First-principles data

the Mo-Fe-Sn compound Mo3Fe3Sn2 in Amm2 (+1.2% uniaxial strain along [001]) was studied in MACE-MPA-0 (machine-learned potential), where its cell volume per atom equals 15.7 Å³/atom.
BaCr2Mo2O11 in R-3m was studied in PBE+U, where its cell volume per atom equals 15.7 Å³/atom.
the sodium copper fluoride Na2CuF4 in P21/c (-1.5% biaxial strain in the (100) plane) was studied in PBEsol, where its cell volume per atom equals 12.0 Å³/atom. Experiment gives unstrained Na2CuF4 (P21/c) a volume of 12.26 Å³/atom (diffraction).
Within PBE, the lanthanum cadmium sulfide La2CdS4 in I-42d is found to have a cell volume per atom of 23.9 Å³/atom.
the tantalum tungsten molybdenum nitride TaW3Mo2N6 in P3m1 (+1.6% biaxial strain in the (0001) plane) was studied in PET-OMat-S (machine-learned potential), where its cell volume per atom equals 10.6 Å³/atom.
the Co-Ag-Al compound CoAgAl in F-43m was studied in SevenNet-l3i5 (machine-learned potential) (remark: not the ground state), where its cell volume per atom equals 17.4 Å³/atom.
Within PBEsol, ZnGeS2 in R-3m is found to have a cell volume per atom of 17.5 Å³/atom.
Within PBE, tetragonal Pt2Si (+1% uniaxial strain along [001]) is found to have a cell volume per atom of 15.9 Å³/atom. When unstrained Pt2Si (I4/mmm) is measured, the volume is 15.49 Å³/atom (diffraction).
the titanium rhenium telluride TiReTe4 in P-6m2 (at 4 GPa) was studied in r²SCAN+rVV10, where its cell volume per atom equals 24.7 Å³/atom.
h-BN in P63/mmc was studied in LDA, where its cell volume per atom equals 8.5 Å³/atom. When it is measured, the volume is 9.04 Å³/atom (diffraction).
Within PET-MAD-S 1.6 (machine-learned potential), L21 AlRu2Ta is found to have a cell volume per atom of 14.5 Å³/atom.
Within PET-MAD-S 1.6 (machine-learned potential), HfSi3C4 in Pm (at 3 GPa) is found to have a cell volume per atom of 12.5 Å³/atom.
Within SevenNet-0 (machine-learned potential), MnTe in Fm-3m (+0.5% biaxial strain in the (111) plane) (remark: not the ground state) is found to have a cell volume per atom of 24.1 Å³/atom. Measurements on unstrained MnTe (P63/mmc) find a volume of 25.70 Å³/atom (300 K, diffraction).
Within PET-MAD-S 1.6 (machine-learned potential), HfVSiN in R3m is found to have a cell volume per atom of 13.2 Å³/atom.
Within r2SCAN, the platinum nitride Pt3N in P6322 is found to have a cell volume per atom of 13.8 Å³/atom.
Cs2AuInCl6 in Pmn21 (at 8 GPa) was studied in PBE, where its cell volume per atom equals 24.6 Å³/atom.
Within PBEsol, Cs4MnAs2Cl12 in R-3m (+1.5% uniaxial strain along [1-100]) is found to have a cell volume per atom of 28.8 Å³/atom.
the Cu-Zr compound CuZr2 in C2/m (-1.2% biaxial strain in the (010) plane) was studied in EAM (force field), where its cell volume per atom equals 19.4 Å³/atom. Experimentally, unstrained CuZr2 (I4/mmm) has a volume of 19.33 Å³/atom (diffraction).
the hafnium zirconium titanium nitride HfZr2Ti3N6 in P3m1 (+0.5% biaxial strain in the (11-20) plane) was studied in SevenNet-0 (machine-learned potential), where its cell volume per atom equals 10.9 Å³/atom.
Within PBE, B3AlN2P2 in P3m1 is found to have a cell volume per atom of 10.3 Å³/atom.
the Mn-Al compound MnAl in P4/mmm was studied in PBE, where its cell volume per atom equals 13.2 Å³/atom.
ordered Si0.5Sn0.5 in Pm-3m was studied in PBE, where its cell volume per atom equals 21.6 Å³/atom.
the lead lanthanum tin oxide PbLaSn2O6 in R32 was studied in PBE, where its cell volume per atom equals 14.8 Å³/atom.
Within PBE, CdZn3O4 in P3m1 is found to have a cell volume per atom of 13.5 Å³/atom.